Simulation summary

When trigonal ordered In0.625Ga0.25Al0.125N (P3m1) is calculated with rVV10, the theoretical gap between filled and empty levels is 0.123 eV.
When a (001) slab of tetragonal AgAu2 (I4/mmm) (18.4 Å slab) is calculated with LDA (remark: doubtful: it includes the strain energy of another functional's geometry), the surface energy is 1.28 J/m².
When orthorhombic B4Ir5La2 (Fmmm) is calculated with vdW-DF3-opt2, the density of states within about 0.4 eV of the Fermi level is 0.284 states/eV per atom.
When orthorhombic ordered Hf0.5Ti0.5NbGe (Fmm2) is calculated with r²SCAN (remark: doubtful: the k-mesh, or the interpolation on it, may be too coarse), the lattice constant a is 5.381 Å and the lattice constant b is 5.392 Å.
When TiCoAl5 (P4/mmm) is calculated with PBEsol, the density of states within about 0.4 eV of the Fermi level is 0.430 states/eV per atom.
When a (10-10) slab of hexagonal SnTi3 (15.2 Å slab) is calculated with r²SCAN, the work function is 4.32 eV.
When a (100) slab of tetragonal NbO4V (P-42_1m) (7.0 Å slab) is calculated with vdW-DF (remark: doubtful: it includes the strain energy of another functional's geometry), the surface energy is 1.14 J/m².
We ran r2SCAN+SOC on a neutral Pt vacancy in monoclinic PdPtSe2Te2 (Pc) (24 atoms per supercell, pure elements as reference) (remark: doubtful: it includes the strain energy of another functional's geometry) and found that its formation energy is 0.45 eV.
We ran r2SCAN+SOC on triclinic C6Lu5Sc3 (P1) (remark: doubtful) and found that its electron effective mass is 0.23 electron masses.
When Gd substituting for Nb (12-fold site) in Nb5Se4 (I4/m) (1 in 15) is calculated with r²SCAN, the substitution energy is 0.85 eV.
We ran BEEF-vdW on a neutral Ga-on-Zn antisite in ZnGaNO (Pmc21) (32-atom cell, from the pure elements) (remark: doubtful: it includes the strain energy of another functional's geometry) and found that its formation energy is 0.54 eV.
When Sn2AsTe (R-3m) is calculated with MACE-MPA-0 (machine-learned potential) (remark: without LO-TO splitting), the highest zone-center phonon is 127 cm⁻¹.
We ran HSE06 on a neutral Li vacancy in cubic LiLuNiSn (F-43m) (periodic cell with 32 atoms) and found that its theoretical widest gap near the Fermi level is 0.395 eV and its theoretical gap between filled and empty levels is 0.000 eV.
When the (010) surface of Ti5V3C2N2 (Cm) (3.4 Å film) is calculated with SOGGA, the work function is 3.56 eV.
We ran MS1 on cubic Pd3S2Sb2 (I2_13) and found that its density of states within about 0.4 eV of the Fermi level is 0.263 states/eV per atom.
We ran PBEsol on a (110) slab of tetragonal Al2MoRh3 (P4/mmm) (6.1 Å slab) and found that its density of states within about 0.2 eV of the Fermi level is 0.749 states/eV per atom.
When trigonal F4FeMn3Se4 (P3m1) is calculated with rev-vdW-DF2, the magnetic moment is 1.20 μB per atom.
We ran r²SCAN on a substitutional Li impurity at the Si site in eta-Fe5Si3 (substitution level 1/12) and found that its lattice constant a is 6.742 Å, its lattice constant c is 4.654 Å, its mean distance from the doped site to its 11 nearest neighbours is 2.481 Å and its change in volume per atom is 0.751 %.
When triclinic Ge5O24SiZn12 (P1) is calculated with PBEsol, the formation energy is -1.68 eV per atom.
We ran rVV10 on trigonal FeTaTe2 (P3m1) and found that its bulk modulus is 48 GPa.
We ran PET-OMAD-S+D3(BJ) (machine-learned potential) on a (100) slab of monoclinic AgS2Y (C2) (16.6 Å slab) and found that its surface energy is 0.96 J/m².
When a (100) slab of tetragonal N4NbZr4 (I4/m) (3.5 Å slab) is calculated with HSEsol, the theoretical band gap is 0.00 eV.
We ran HSE06 on stannite CdCu2SnTe4 and found that its theoretical widest gap near the Fermi level is 0.737 eV and its theoretical gap between filled and empty levels is 0.737 eV.
When a substitutional Hg impurity at the Ga site (next to 3 Pd, 2 Pt and 6 Ti) in hexagonal Ga2PdPtTi2 (P-6m2) (12.5% Hg doping) is calculated with SCAN+rVV10, the density of states within about 0.4 eV of the Fermi level is 0.603 states/eV per atom.
We ran r2SCAN+SOC on a (10-10) slab of hexagonal Ga2Ir (P-62m) (18.4 Å slab) and found that its density of states within about 0.2 eV of the Fermi level is 0.332 states/eV per atom.
In the lab, the (110) surface of InP (F-43m) shows an ionisation energy of 5.69 eV ((110) face, photoelectric threshold). When a (110) slab of InP (indium(III) phosphide) (18.7 Å slab) is calculated with mBEEF, the ionization energy is 5.62 eV.
When monoclinic MoN4Ta3 (P2/m) is calculated with PBEsol, the bulk modulus is 359 GPa.
We ran r²SCAN on the (110) surface of CdZn2O3 (I4/mmm) (4.5 Å film) and found that its surface energy is 0.66 J/m².
We ran MACE-MPA-0 (machine-learned potential) on TiFe2Al5 (I4/mmm) (remark: doubtful: it relaxed to a cell whose proportions differ from the given one's by over 8%) and found that its volume is 13.9 Å³ per atom.
We ran r2SCAN+SOC on a substitutional Mn impurity at the W site in cubic Ga4W (Im-3m) (substitution level 1/5) and found that its theoretical gap between filled and empty levels is 0.000 eV.
When a (001) slab of cubic F6NaRe (Fm-3m) (8.4 Å slab) is calculated with HSE06, the largest spin moment on one atom is 1.102 μB.
We ran MN15 on orthorhombic ordered ZnS0.5Se0.25Te0.25 (Pmm2) and found that its theoretical widest gap near the Fermi level is 3.150 eV and its theoretical gap between filled and empty levels is 3.150 eV.